Within HSE, Pt2Ni2AgRu3 [I4mm] is found to have a calculated energy gap of 0.00 eV. intermetallic Fe₃Co₃Ni₄ [P3m1, #156] was studied in GGA-PBEsol, where its unit-cell parameter a equals 2.459 angstrom, its length of lattice vector c equals 20.23 angstrom, its density equals 9.079 g/cm^3 and its average distance from each atom to its closest neighbor equals 2.448 angstrom. Within PET-OMAD-S (machine-learned potential), Li₂GeSe₃ [Cc, #9] is found to have a formation enthalpy of -0.76 eV/atom. V₂Ti₂SiGe [I4mm, #107] was studied in r²SCAN, where its volume per atom equals 14.7 Å3/atom. Pt₂Mo₂S₅Te₃ [P3m1, #156] was studied in rVV10, where its DOS near EF (about ±0.4 eV) equals 0.505 states/eV per atom. Within r2SCAN+D3(BJ), C₁₃H₁₂N₂O₂ [P1̄, #2] (pressure: 3 GPa) is found to have a volume per atom of 7.8 Å3/atom. In the lab, C13H12N2O2 (P-1) at ambient pressure shows a volume of 10.06 Å³/atom (298 K, diffraction). Within r²SCAN, VCo2Pb [I4/mmm] (on the lattice of VCo2Ge) is found to have a DOS near EF (about ±0.2 eV) of 0.710 states/eV per atom, an average Fermi velocity of 1.825 10⁵ m/s, a spin polarisation near the Fermi level of 99.84 % and a largest single-site spin moment (m_max) of 1.064 μ_B. Within GGA-PBEsol, CdNa₂SiS₄ [I4̄2m, #121] is found to have a hole effective mass (harmonic mean over directions) of 1.261 m_e, an isotropic shear modulus μ (Hill approximation) of 7.18 GPa, a Hill-averaged Young's modulus of 20.34 GPa, a stiffness matrix element C11 of 50.72 GPa and a stiffness matrix element C12 of 40.96 GPa. Within HSE06+D3, CCl₃F₃Ge [C2/m, #12] is found to have a density of 2.245 g/cm^3, an average distance from each atom to its closest neighbor of 1.712 angstrom, a unit-cell parameter a of 12.13 angstrom, a b of 9.459 angstrom, a length of lattice vector c of 6.401 angstrom and an angle β between the conventional lattice vectors a and c of 92.22 degrees. OsTlBr6 [R-3m] (-1.5% uniaxial strain along [11-20]) was studied in r²SCAN (remark: doubtful), where its effective mass of electrons equals 2.08 m_e. RuO4 [C2/c] (at 3 GPa) was studied in HSE06+D3, where its volume per atom equals 13.8 Å3/atom. Hg₃Mg₄S₆Se [R3m, #160] was studied in HSE, where its calculated lowest direct bandgap equals 1.525 eV. Ge₂Al₂S₅ [P3̄m1, #164] was studied in LDA (remark: doubtful: it includes the strain energy of another functional's geometry), where its formation enthalpy equals -0.78 eV/atom. Within r²SCAN, La₂P₄O₈BrCl [I4/mmm, #139] is found to have a formation enthalpy of -1.59 eV/atom. Within r²SCAN, the rubidium potassium silver chloride RbKAg₂Cl₆ [P1̄, #2] (pressure: 4 GPa) is found to have a unit-cell parameter a of 3.836 angstrom, a b of 7.900 angstrom, a length of lattice vector c of 8.374 angstrom, a density of 3.841 g/cm^3, an average distance from each atom to its closest neighbor of 2.500 angstrom and a smallest first-neighbour distance of potassium of 2.909 angstrom. PdHF6 [C2/m] (-1.5% biaxial strain in the (001) plane) was studied in r2SCAN+D3(BJ), where its elastic strain energy equals 1.811 meV/atom and its mean in-plane stress (negative in compression) equals -0.781 GPa.